DFT results

gray tin (tin); GFN1-xTB (tight binding) (remark: without LO-TO splitting); highest Γ-point phonon frequency 214 cm^-1 [measured: Sn (diamond cubic (alpha-Sn), Fd-3m): highest zone-centre phonon 198 cm⁻¹ (film, 300 K, Raman spectroscopy)]